Calculated properties

[PET-OMat-S (machine-learned potential)] TaVS5 (Pm), at 2.5 GPa: volume = 20 Å³ per atom
[PW91] HfNb (Cmmm) (remark: doubtful: it includes the strain energy of another functional's geometry): energy relative to the CuPt type structure = -95.67 meV/atom
[PBEsol+D3(BJ)] Cs2InBiF6 (Fm-3m): mean electron mass = 0.38 electron masses
[MACE-MPA-0 (machine-learned potential)] Al2InGa3Sb6 (P31m), -2.4% isotropic strain within the (0001) plane: energy relative to the unstrained cell = 12.08 meV/atom, mean in-plane stress, positive in tension = -2.702 GPa
[DFT (LDA)] SbVCl4I4 (Pmmm), +4.5% shear strain between [100] and [001]: net moment = 0.1 μB per atom
[PBE+D3(BJ)] NbHfS4 (P2/m), at p = 1 GPa: volume = 19 Å³ per atom
[AM05] Ge5C7 (Pmm2): density of states within about 0.4 eV of the Fermi level = 0.158 states/eV per atom
[PBE+D3(BJ)] WMoS4 (R3m), -1.5% [1-100] uniaxial strain: volume = 17 Å³ per atom
[DFT (PBE)] Fe5Ni (P-6m2) (remark: doubtful): volume = 10 Å³ per atom
[TPSS] Pd2NiSn (Pmmn) (remark: doubtful: it includes the strain energy of another functional's geometry): energy of formation = -0.4 eV per atom
[rev-vdW-DF2] NiCu2Al (Cmmm): density of states within about 0.2 eV of the Fermi level = 0.508 states/eV per atom, mean Fermi velocity = 4.780 10⁵ m/s
[DFT (r2SCAN)] Ge5SiN8 (I-4), [100], [001] shear strain component = +2.25%: static permittivity = 11
[DFT (r2SCAN)] Cu3NbS2O2 (Cmm2): mean electron mass = 0.46 electron masses
[MS2] ZrTaGe2 (Pmm2), at p = 10 GPa: volume = 17 Å³ per atom
[DFT (PBE)] V (Im-3m): lattice constant a = 2.997 Å, density = 6.285 g/cm³, mean distance to the nearest neighbour = 2.595 Å [lab value: a = 3.024 Å (bcc, 298 K, average of selected determinations), density 6 g/cm³ (298 K)]
[DFT (LDA)] SrPbHfTiO6 (Pmmm), -1.5% biaxial strain in the (001) plane: hole mass (harmonic mean over directions) = 0.488 m_e
[optB88-vdW] Sn3GeSi2N8 (Pm), -0.75% isotropic strain within the (010) plane: calculated band gap = 1.3 eV
[r2SCAN+rVV10] TaVO5 (P2/m) (remark: doubtful): mean electron mass = 1.09 electron masses
[DFT (PBE)] Zr3Ti2N5 (C2/m), -1.5% isotropic strain within the (100) plane: density of states within about 0.2 eV of the Fermi level = 0.395 states/eV per atom, energy relative to the unstrained cell = 8.919 meV/atom, mean in-plane stress, positive in tension = -8.757 GPa
[SevenNet-0 (machine-learned potential)] HfCoNiSi2 (I-4m2): volume = 14 Å³ per atom
[DFT (PBE)] Ce2Pt2CdPb (Cm): shortest distance from Ce to its first shell of neighbours = 2.817 Å, longest distance from Ce to its first shell of neighbours = 2.984 Å
[PET-OMat-S (machine-learned potential)] CsCl-type CoAl: bulk modulus = 176 GPa [lab value: bulk modulus 162 GPa (CsCl type)]
[DFT (PBE)] delafossite AgTaN2 (R-3m): hole mass (harmonic mean over directions) = 0.334 m_e
[PET-MAD-S 1.6 (machine-learned potential)] B1 SrS: volume = 28 Å³ per atom [lab value: volume 27.26 Å³/atom (diffraction)]
[r2SCAN+D3(BJ)] AuGaSSe (Cm), +0.5% isotropic strain within the (001) plane: volume = 22 Å³ per atom
[Stillinger-Weber (force field)] HgZnSe2 (P3m1): lowest optical phonon at the zone centre (negative if imaginary) = 56.39 cm⁻¹
[r2SCAN+rVV10] HfZrS3Se (P3m1), +2% [0001] uniaxial strain (remark: without LO-TO splitting): top optical phonon = 335 cm⁻¹
[DFT (r2SCAN)] pyrochlore-type In2Si2O7: hole mass (harmonic mean over directions) = 1.631 m_e
[DFT (PBEsol)] Zr4SiC (Imma), +1.6% isotropic strain within the (001) plane: density of states within about 0.4 eV of the Fermi level = 0.643 states/eV per atom, energy relative to the unstrained cell = 3.501 meV/atom, mean in-plane stress, positive in tension = 1.829 GPa
[DFT (r2SCAN)] ScTiCu2 (P4/mmm), -2.4% isotropic strain within the (001) plane: density of states within about 0.2 eV of the Fermi level = 0.807 states/eV per atom, mean Fermi velocity = 3.005 10⁵ m/s, spin polarisation near the Fermi level = 23.25 %, largest spin moment on one atom = 0.484 μB
[HSE06@PBE] MgCdSn2O6 (R3), +1.5% uniaxial strain along [0001]: calculated band gap = 3.4 eV
[DFT (LDA)] Ti3C2Si MAX phase: density of states within about 0.4 eV of the Fermi level = 0.297 states/eV per atom